DFT results

With LDA, we obtain for LaTe3 (Cmcm) (uniaxial strain ∥ [010]: -1%) a volume per atom of 30.9 Å³/atom.

With PET-OMat-S (machine-learned potential), we obtain for CaHfNi4Si4 (C2/m) (+2% uniaxial strain along [100]) a volume per atom of 14.4 Å³/atom.

With optB88-vdW, we obtain for HgInGaTe4 (Ama2) a volume per atom of 35.0 Å³/atom.

Calculations on BaSrZrTiO6 (P42/m) with PBEsol yield a volume per atom of 13.2 Å³/atom.

Calculations on LaPdBiSb (P4/nmm) with MACE-MPA-0 (machine-learned potential) yield a volume per atom of 27.0 Å³/atom.

Calculations on rock-salt HfB with vdW-DF-cx yield a volume per atom of 13.9 Å³/atom.

With PET-OMat-S (machine-learned potential), we obtain for BAl5N5P (P3m1) (uniaxial strain ∥ [0001]: +1.6%) a volume per atom of 11.1 Å³/atom.

Calculations on Pb4Nb2O9 (P-3m1) (under 8 GPa) with SCAN yield a volume per atom of 14.7 Å³/atom.

With PBE, we obtain for InGaAlP3 (Cm) (Cm configuration, 57% heteroatomic pairs) a volume per atom of 22.6 Å³/atom.

With MACE-MPA-0 (machine-learned potential), we obtain for AgAl (P3m1) a volume per atom of 16.9 Å³/atom. In the lab, AgAl (R-3m) shows a volume of 17.18 Å³/atom (diffraction).

With PET-OMAD-S (machine-learned potential), we obtain for YSc2N3 (P-3m1) (under 12 GPa) a volume per atom of 11.5 Å³/atom.

With PET-OMat-S+D3(BJ) (machine-learned potential), we obtain for BaPbTi2O6 (Pm) a volume per atom of 12.9 Å³/atom.

Calculations on L12 Ag3In (uniaxial strain ∥ [001]: +1%) with MACE-MPA-0 (machine-learned potential) yield a volume per atom of 19.0 Å³/atom. Measurements on unstrained Ag3In (Pm-3m) find a volume of 17.79 Å³/atom (diffraction).

With revPBE, we obtain for PtPdSi2 (Pmn21) a volume per atom of 15.5 Å³/atom.

Calculations on CsGeCl3 (R3m) with PET-OMAD-S (machine-learned potential) yield a volume per atom of 29.8 Å³/atom.

With PET-MAD-S 1.6+D3(BJ) (machine-learned potential), we obtain for Cd3S2Se (R3) a volume per atom of 26.0 Å³/atom.

Calculations on YAlB2N4 (Pm) with PBE yield a volume per atom of 10.6 Å³/atom.

With SevenNet-0 (machine-learned potential), we obtain for Sr3HfTi2O9 (P4/mmm) (uniaxial strain ∥ [001]: +1.2%) a volume per atom of 13.0 Å³/atom.

Calculations on TiSiO4 (C2) (uniaxial strain ∥ [001]: +1.5%) with rigid-ion Morse (force field) yield a volume per atom of 18.6 Å³/atom.

Calculations on C14 Laves phase TiFe2 with EAM (force field) yield a volume per atom of 13.3 Å³/atom. Experiment gives it a volume of 12.89 Å³/atom (diffraction).

With optB88-vdW, we obtain for In2TeSe (R3m) a volume per atom of 33.6 Å³/atom.

Calculations on Cu3AsSe3S (R3m) with PET-OMat-S (machine-learned potential) yield a volume per atom of 20.5 Å³/atom.

With r2SCAN, we obtain for brannerite-type ZnV2O6 (under 4 GPa) a volume per atom of 10.5 Å³/atom. When ZnV2O6 (C2) at ambient pressure is measured, the volume is 11.07 Å³/atom (diffraction).

Calculations on hexagonal GaN (uniaxial strain ∥ [0001]: -1%) with Stillinger-Weber (force field) yield a volume per atom of 11.4 Å³/atom. In experiments on unstrained GaN (P63mc), the volume is 11.52 Å³/atom (diffraction).

Calculations on Ge3C (R3m) (under 12 GPa) with GFN1-xTB (tight binding) yield a volume per atom of 16.7 Å³/atom.

With PET-MAD-S 1.6 (machine-learned potential), we obtain for TaNbO5 (Pm) (-2% (001) biaxial strain) a volume per atom of 13.4 Å³/atom.

With revPBE, we obtain for Mg2Hg2Se3Te (Cm) a volume per atom of 32.0 Å³/atom.

With PBE+D3(BJ), we obtain for HfPtS2Se2 (P2/m) a volume per atom of 21.5 Å³/atom.

With rev-vdW-DF2, we obtain for WMo2ReS8 (Pmm2) (uniaxial strain ∥ [010]: +1.2%) a volume per atom of 18.0 Å³/atom.

Calculations on BaNiS2 (P4/nmm) with vdW-DF2 yield a volume per atom of 23.8 Å³/atom. In experiments on it, the volume is 21.82 Å³/atom (diffraction).

Calculations on GeSi3O8 (R3m) with rigid-ion Morse (force field) yield a volume per atom of 17.9 Å³/atom.

With r2SCAN, we obtain for VWGe4 (Pmc21) a volume per atom of 15.4 Å³/atom.